Computed values

compound & space group & case & functional & remark & result & expt. \\
\hline
tetragonal Mn$_3$HfP$_2$ & I4mm & at the lattice parameters of HfTi$_3$P$_2$ & r2SCAN & - & density of states within about 0.2 eV of the Fermi energy 0.572 states/eV per atom; degree of spin polarisation around E$_F$ -4.54 %; highest spin magnetic moment among all atomic sites 3.950 μ_B & - \\
monoclinic Mo$_2$YLaN$_6$ & Pm & - & r2SCAN & doubtful & harmonic mean of the directional hole effective masses 1.000 m_0 & - \\
tetragonal cobalt distannide & I4/mcm & - & TM & - & density of states within about 0.2 eV of the Fermi energy 0.453 states/eV per atom & - \\
monoclinic Pb$_2$SSe & C2/m & - & MACE-MPA-0 (machine-learned potential) & - & cell volume per atom 28.7 Å³/atom & - \\
trigonal V$_2$HfBaO$_8$ & P$\bar{3}$m1 & +2% isotropic strain within the (10$\bar{1}$0) plane & PBEsol & - & calculated lowest direct bandgap 3.098 eV & - \\
rhombohedral In$_5$N$_4$P & R3m & [0001] axis strained uniaxially by -1.5% & HSE06 & - & calculated band gap 0.00 eV & - \\
YPdGa2 & R-3m & - & MACE-MPA-0 (machine-learned potential) & - & elastic constant C$_{44}$ 45.23 GPa; VRH Poisson's ratio 0.305; polycrystalline longitudinal elastic wave velocity v$_l$ 4.213 km/s; shear sound speed (polycrystalline) 2.231 km/s; θ$_D$ from the mean sound velocity 274.6 K & - \\
CaTa2O6 & C2/m & - & PBEsol & - & cell volume per atom 13.7 Å³/atom & CaTa2O6 (Pnma): volume = 12.41 Å³/atom (diffraction) \\
wurtzite boron monophosphide & - & [0001] axis strained uniaxially by +1.6% & LDA & - & calculated lowest direct bandgap 2.819 eV & BP (F-43m): smallest direct gap = 4.25 eV (film, photo- and electroreflectance) \\
Hf4O & Pm-3m & - & r2SCAN & - & density 13.37 g/cm3; mean nearest-neighbour distance 2.432 Å; cell length a 4.492 Å; avg. 1NN shell distance (Hf site) 2.866 Å & - \\
orthorhombic In$_4$NiCoCa$_2$ & Amm2 & at the lattice parameters of Ca$_2$NiAuIn$_4$ & PBEsol & without LO-TO splitting & highest phonon wavenumber at q = 0 (without LO–TO splitting) 178 cm-1 & - \\
hexagonal Ag$_2$ZnLu$_3$Li$_3$ & P$\bar{6}$ & - & SevenNet-l3i5 (machine-learned potential) & - & cell volume per atom 20.6 Å³/atom & - \\
Be2TeS & P2/m & - & r2SCAN+D3(BJ) & - & calculated band gap 2.20 eV & - \\
sphalerite zinc(II) selenide & - & sheared by +2.25% between the [110] and [001] axes & r2SCAN & - & mean nearest-neighbour distance 2.445 Å; distance from zinc to the closest atom in its first coordination shell 2.445 Å; longest Zn–X distance (X = first-shell neighbor) 2.461 Å & - \\
TaNiGe2 & P4/mmm & - & HSE06 & without LO-TO splitting & highest phonon wavenumber at q = 0 (without LO–TO splitting) 199 cm-1 & - \\
NaSr2AcTe4 & P2/m & - & MS-B86bl & - & formation energy from the elements -1.61 eV per atom & - \\
Ti2Re & P-3m1 & - & PBEsol & - & phonon contribution to the basal-plane electrical resistivity at 300 K 29.99 μΩ·cm; phonon-limited electrical resistivity ρ$_c$ at 300 K 14.59 μΩ·cm; electron-phonon coupling strength λ 0.411; electron mean free path at 300 K 5.390 nm & - \\
Ag4SnSb & P4/mmm & +1% biaxial strain in the (110) plane & PBEsol & - & density of states within about 0.2 eV of the Fermi energy 0.329 states/eV per atom; strain energy per atom 1.501 meV per atom; average in-plane normal stress (+ tensile, − compressive) 1.300 GPa & - \\
orthorhombic GaNiCoHf & Imm2 & - & HSE06 & doubtful: a missing or small moment may come from starting with too little spin, or none & density of states within about 0.4 eV of the Fermi energy 0.613 states/eV per atom & - \\
monoclinic Zr$_2$HfK$_3$Te$_6$ & Cm & - & MACE-MPA-0 (machine-learned potential) & - & shear sound speed (polycrystalline) 1.747 km/s; θ$_D$ from the mean sound velocity 182.3 K & - \\
monoclinic Sn$_3$HfO$_8$ & P2/m & - & PET-OMat-S (machine-learned potential) & - & cell volume per atom 12.7 Å³/atom & - \\
hexagonal diamond elemental tin & P6$_3$/mmc & - & HSE06 & - & density of states within about 0.2 eV of the Fermi energy 0.013 states/eV per atom & - \\
CaPbHfZrO6 & Cm & - & MS-B86bl & - & harmonic mean of the directional hole effective masses 1.820 m_0 & - \\
orthorhombic Pt$_2$Co & Immm & at the lattice parameters of RhPt$_2$ & PBEsol & - & density of states within about 0.2 eV of the Fermi energy 1.010 states/eV per atom; average electron speed at the Fermi level 3.638 10⁵ m/s; degree of spin polarisation around E$_F$ -42.25 %; highest spin magnetic moment among all atomic sites 2.019 μ_B & - \\
trigonal CdLiRbF$_6$ & P312 & - & vdW-DF-C09 & - & density of states within about 0.2 eV of the Fermi energy 1.140 states/eV per atom; arithmetic mean of the Voigt and Reuss shear moduli 6.31 GPa; Hill-averaged Young's modulus 17.67 GPa; elastic constant C$_{11}$ 37.64 GPa; elastic constant C$_{12}$ 30.25 GPa; elastic constant C$_{13}$ 23.68 GPa & - \\
orthorhombic SnGaYZn & Pmmm & - & r2SCAN & - & density of states within about 0.2 eV of the Fermi energy 0.421 states/eV per atom; ħω_p (directional average) 6.682 eV; (ρλ)_avg over directions 11.03 10⁻¹⁶ Ω m² & - \\
monoclinic Bi$_4$AsPSe$_3$S & Cm & - & r2SCAN & doubtful & electron band mass 0.23 m_0 & - \\
trigonal MoZrSe$_3$Te & P3m1 & - & rVV10 & - & cell volume per atom 24.6 Å³/atom & - \\
cubic NiPdZrGe & F$\bar{4}$3m & - & PBEsol & - & frequency of the lowest Γ-point optical mode (negative values denote imaginary frequencies) 72.28 cm-1 & - \\
monoclinic Pt$_4$Si$_3$Ge & Pm & - & HSE06 & - & calculated band gap 0.00 eV & - \\
triclinic BiBa$_4$As$_3$O$_{10}$ & P1 & - & r2SCAN & - & calculated lowest direct bandgap 2.773 eV & - \\
cubic Au$_5$Ca & F$\bar{4}$3m & - & HSE06 & - & formation energy from the elements -0.41 eV per atom & - \\